Simulation summary

TiTaC₂ (R3̄m) was studied in DFT-PBEsol, where its Debye temperature Θ_D from the average sound velocity equals 703.7 K.

Within DFT (r2SCAN), MoTiGe₂ (P4mm) is found to have a Debye temperature Θ_D from the average sound velocity of 449.0 K.

Al₃Mg₅ (Amm2) was studied in PET-OMAD-S (machine-learned potential), where its Debye temperature Θ_D from the average sound velocity equals 247.2 K.

In experiments on CaPd2P2 (I4/mmm), the Debye temperature is 278 K (single crystal, calorimetric, relaxation calorimetry). CaPd2P2 (Fmmm) was studied in PET-OMAD-S (machine-learned potential), where its Debye temperature Θ_D from the average sound velocity equals 373.5 K.

When Sn (white, I41/amd) is measured, the Debye temperature is 189 K. Sn (P6₃/mmc) was studied in DFT-PBEsol, where its Debye temperature Θ_D from the average sound velocity equals 201.3 K.

Within DFT-PBEsol, Ba4SeO3 (Pm-3m) is found to have a Debye temperature Θ_D from the average sound velocity of 272.6 K.

Within DFT-PBEsol, WTaC (P3m1) is found to have a Debye temperature Θ_D from the average sound velocity of 465.2 K.

In experiments on Ta (Im-3m), the Debye temperature is 231 K (calorimetric). Within DFT (r2SCAN), body-centered cubic Ta is found to have a Debye temperature Θ_D from the average sound velocity of 256.9 K.

ZnSiN₂ (P3m1) was studied in PBE+D3(BJ), where its Debye temperature Θ_D from the average sound velocity equals 662.6 K.

Within DFT-PBEsol, NbAlCP (P3m1) is found to have a Debye temperature Θ_D from the average sound velocity of 448.5 K.

D022 Pd₃Nb was studied in DFT-PBEsol, where its Debye temperature Θ_D from the average sound velocity equals 392.1 K.

ZnCa₂N₂ (I4/mmm) was studied in DFT-PBEsol, where its Debye temperature Θ_D from the average sound velocity equals 478.6 K.

Within DFT-PBEsol, InTiN₂ (P4/mmm) (1 + 1 superlattice) is found to have a Debye temperature Θ_D from the average sound velocity of 574.6 K.

When Na (P63/mmc) is measured, the Debye temperature is 159 K (hcp, calorimetric). Within DFT-PBEsol, hexagonal close-packed Na is found to have a Debye temperature Θ_D from the average sound velocity of 169.7 K.

CdSrGe (P6̄m2) was studied in DFT-PBEsol, where its Debye temperature Θ_D from the average sound velocity equals 240.8 K.

Within DFT-PBEsol, PbCa₃S₄ (Pm3̄m) is found to have a Debye temperature Θ_D from the average sound velocity of 350.1 K.

AlCu₂Ag (P3̄m1) was studied in DFT (r2SCAN), where its Debye temperature Θ_D from the average sound velocity equals 328.6 K.

NbLuO₄ (I4₁/amd) was studied in DFT-PBEsol, where its Debye temperature Θ_D from the average sound velocity equals 336.4 K.

CaPbS2 (P4/mmm) was studied in DFT-PBEsol, where its Debye temperature Θ_D from the average sound velocity equals 289.4 K.

Within DFT-PBEsol, Ca3Pb (Pm-3m) is found to have a Debye temperature Θ_D from the average sound velocity of 251.9 K.

Within DFT (LDA), Zn₂MgSe₃ (I4̄m2) is found to have a Debye temperature Θ_D from the average sound velocity of 264.7 K.

Within DFT-PBE, LaLi (P4/mmm) is found to have a Debye temperature Θ_D from the average sound velocity of 174.3 K.

Experimentally, Hf (P63/mmc) has a Debye temperature of 254 K. α-Hf was studied in DFT-PBEsol, where its Debye temperature Θ_D from the average sound velocity equals 242.2 K.

AlAg (I4₁/amd) was studied in DFT-PBEsol, where its Debye temperature Θ_D from the average sound velocity equals 189.1 K.